Calculated properties

[LDA] boron-doped Ga₀.₇₅Sc₀.₂₅N, rocksalt phase, doping level 12.5% of cation sites, fully relaxed, single Ga₃₀Sc₁₂B₆N₄₈ SQS (remark: not checked against measurements): a-axis length = 4.269 Å
[PBEsol] LiIrAl2 (Fm-3m): unit cell dimension a = 5.993 Å; vs expt.: a = 6.006 Å (diffraction)
[r2SCAN] K₂Ni₁₂As₇ (P6̄): unit cell dimension a = 9.472 Å, unit cell dimension c = 3.796 Å; vs expt.: a = 9.429, c = 3.743 Å (diffraction)
[PBEsol] layered hexagonal (held flat) AlN with Ca on 8.33% of the cation sites and Si on 8.33% of the cation sites, clamped to the wurtzite phase's (0001) plane at +3% biaxial strain, one quasi-random Al40Ca4Si4N48 cell (remark: not checked against measurements): a-axis length = 3.243 Å, c-axis length = 4.310 Å
[HSE06] HfO₂ in the polar orthorhombic Pca2₁ phase with Al on 6.25% of the cation sublattice, layered by filling adjacent cation planes ⊥ b in turn, and charge-compensating vacancies on 1.56% of O sites, no external stress, supercell composition Hf₃₀Al₂O₆₃ (remark: not checked against measurements): a-axis length = 5.256 Å, b lattice parameter = 5.018 Å, c-axis length = 5.063 Å
[PBEsol] polar orthorhombic (Pca21) ZrO2 with Y on 6.25% of the cation sites and compensating vacancies on 1.56% of the O sites, stress-free, one quasi-random Zr30Y2O63 cell: a-axis length = 5.265 Å, b lattice parameter = 5.066 Å, c-axis length = 5.099 Å
[r2SCAN] Al-doped polar orthorhombic HfO₂ (Pca2₁) with Al on 12.5% of cation sites and charge-compensating vacancies on 3.12% of O sites, film orientation (111), 0% biaxial strain, Hf₂₈Al₄O₆₂ simulation cell, one quasi-random structure (remark: not checked against measurements; a more distorted form of the stress-free polar phase is lower): a-axis length = 5.272 Å, b lattice parameter = 4.974 Å, c-axis length = 5.041 Å
[RPBE] BaPt (P63/mmc): unit cell dimension a = 5.177 Å, unit cell dimension c = 5.557 Å; vs expt.: a = 5.057, c = 5.42 Å (293 K, diffraction)
[RPBE] rock-salt HfN (Fm-3m): unit cell dimension a = 4.575 Å; vs expt.: a = 4.525 Å (rock-salt)
[r²SCAN+rVV10] beryllium- and titanium-codoped wurtzite AlN, with 16.7% and 16.7% of cation sites occupied, respectively, fully relaxed, single Al₃₂Be₈Ti₈N₄₈ SQS (remark: not checked against measurements): a-axis length = 3.111 Å, c-axis length = 4.874 Å
[PBEsol] noncentrosymmetric orthorhombic Pca2₁ polymorph of Hf₀.₅Zr₀.₅O₂, film orientation (001), +1% biaxial strain, Hf₁₆Zr₁₆O₆₄ simulation cell, one quasi-random structure (remark: not checked against measurements): a-axis length = 5.295 Å, b lattice parameter = 5.085 Å, c-axis length = 5.024 Å
[r²SCAN+rVV10] polar orthorhombic (Pca21) HfO2 with Gd on 6.25% of the cation sites and Nb on 6.25% of the cation sites, stress-free, one quasi-random Hf28Gd2Nb2O64 cell (remark: not checked against measurements): a-axis length = 5.245 Å, b lattice parameter = 5.037 Å, c-axis length = 5.061 Å